Calculated properties

Crystal	Space group	Case	expt.	Method	Remark	Result
CrAu7	Fm-3m, No. 225	-	-	r²SCAN	-	magnetic moment per atom 0.56 μ_B/atom
AlN	-	-2.25% uniaxial deformation along [11-20], cell otherwise fixed	unstrained AlN (hexagonal, P63mc): band gap = 6.28 eV (0 K)	GW (G0W0@PBE)	-	calculated E_g 5.78 eV
NbFeSb	F-43m, No. 216	-	-	GGA-PBEsol	-	ΔH_f -0.42 eV atom⁻¹
InAlPSb	R3m	-2% biaxial strain in the (0001) plane	-	r²SCAN	-	calculated lowest direct band-gap energy E_dir 0.616 eV
Sr2PbZrO6	Fm-3m	-	-	GGA-PBEsol	-	effective mass of electrons 0.38 mₑ
cubic SrTiO3	-	-	-	PBE+SOC	-	energy per atom referenced to the P4mm structure 0.85 meV atom⁻¹
TiNbO4	P-4m2	at 6 GPa	-	GGA-PBE	-	magnetic moment per atom 0.15 μ_B/atom
TiCoGa5	P4/mmm, No. 123	under 12 GPa pressure	-	WC	-	calculated E_g 0.00 eV
LaMnAsBi	I4/mmm, No. 139	-	-	r²SCAN	-	DOS within ~0.2 eV of E_F 1.027 states/eV per atom; max. atomic spin moment m_s 3.670 Bohr magnetons
Li2HfF6	P-31m, No. 162	-	-	GGA-PBEsol	-	average high-frequency dielectric constant 2.272; direction-averaged n(0) 1.507; optical birefringence (extraordinary minus ordinary) 0.009
TiSiO4	F-43m	at 3 GPa	-	GGA-PBE	-	calculated E_g 4.29 eV
In2Al3As5	C2	-	-	r²SCAN	-	directional harmonic mean hole mass ⟨1/m_h*⟩⁻¹ 0.190 mₑ
TaNbS5	Amm2, No. 38	-	-	SevenNet-l3i5 (machine-learned potential)	doubtful: it relaxed to a cell whose proportions differ from the given one's by over 8%	min. optical phonon freq. at Γ (imag. as negative) -128.2 1/cm
wurtzite AlSb	-	-	AlSb (F-43m): highest zone-centre phonon = 319 cm⁻¹ (infrared reststrahlen reflectivity)	DFT-LDA	without LO-TO splitting	highest optical phonon frequency at Γ 324 1/cm
Zn2SeS	P-4m2	-	-	rev-vdW-DF2	-	Voigt–Reuss–Hill shear modulus 28.71 GPa; Hill Young's modulus E_H 75.09 GPa; C11 111.4 GPa; C12 31.20 GPa; C13 53.35 GPa
wurtzite GaAs	P63mc	at 0.5 GPa	GaAs (P63mc) at ambient pressure: a = 3.989, c = 6.564 Å (powder); GaAs (cubic, F-43m) at ambient pressure: density = 5.32 g/cm³ (298 K)	GGA-PBE	-	cell length a 4.056 Å; c 6.681 Å; mass density 5.048 g/cm3; average nearest-neighbor distance 2.488 Å; d_min(Ga–first shell) 2.488 Å; longest center-to-vertex distance in the Ga coordination polyhedron 2.499 Å
cubic perovskite KMnF3	Pm-3m	-	a = 4.189 Å (cubic perovskite, 298 K), density = 3.42 g/cm³ (perovskite)	GGA-PBEsol	-	cell length a 4.164 Å; mass density 3.474 g/cm3; average nearest-neighbor distance 2.254 Å
ordered In0.25Ga0.75S	P3m1, No. 156	uniaxial strain ε = +3% along [1-100]	-	MACE-MPA-0+D3(BJ) (machine-learned potential)	-	E_strained − E_unstrained 5.417 meV atom⁻¹; longitudinal stress in uniaxial tension (+) or compression (−) 2.421 GPa
Ag3Cu3Sn2	Pmm2, No. 25	-0.75% equibiaxial strain in (001)	-	revPBE+D3(BJ)	-	DOS within ~0.2 eV of E_F 0.269 states/eV per atom
Ca3H2I4	I4/mmm, No. 139	under 3 GPa pressure	-	r²SCAN	-	cell length a 8.609 Å; c 8.191 Å; mass density 3.445 g/cm3; average nearest-neighbor distance 2.595 Å; d_min(I–first shell) 3.032 Å; longest center-to-vertex distance in the I coordination polyhedron 3.044 Å
rock-salt CaS	Fm-3m, No. 225	-	band gap = 4.5 eV	GW (G0W0@PBE)	-	calculated E_g 4.13 eV
Fe2SiSn2	Cmce, No. 64	-	-	GGA-PBE	-	magnetic moment per atom 0.69 μ_B/atom
ordered Si3.5Ge0.5C3	R3m, No. 160	-	-	DFT-LDA	doubtful: the k-mesh, or the interpolation on it, may be too coarse	DOS within ~0.4 eV of E_F 0.127 states/eV per atom
Li2InGaO4	P2/m	-	-	MACE-MPA-0 (machine-learned potential)	-	ΔH_f -1.94 eV atom⁻¹
YSc2InN4	I4/mmm, No. 139	-	-	GGA-PBE	-	ΔH_f -1.48 eV atom⁻¹
marcasite-type CoSb2	-	-	CoSb2 (P21/c): band gap = 0.17 eV (thermal gap)	SCAN	-	calculated E_g 0.00 eV
Cu3In2AlO6	C2/m	-	-	PBEsol+D3	doubtful	directional harmonic mean hole mass ⟨1/m_h*⟩⁻¹ 1.293 mₑ
BeLa2Sb2S	P-6m2, No. 187	-	-	r²SCAN	-	ΔH_f -0.87 eV atom⁻¹
CaCo2ZrO6	P4/mmm, No. 123	-	-	SevenNet-0 (machine-learned potential)	without LO-TO splitting	highest optical phonon frequency at Γ 691 1/cm
CdSnO2	P4mm	-	-	SevenNet-0+D3(BJ) (machine-learned potential)	-	ΔH_f -1.13 eV atom⁻¹
Mo5Ag	P2/m, No. 10	uniaxial strain ε = -2% along [001]	-	MACE-MPA-0 (machine-learned potential)	-	volume per atom 16.0 A^3/atom
In2GaAlAs4	Pmm2	-0.8% biaxial strain in the (100) plane	-	GGA-PBE	-	directional harmonic mean hole mass ⟨1/m_h*⟩⁻¹ 0.086 mₑ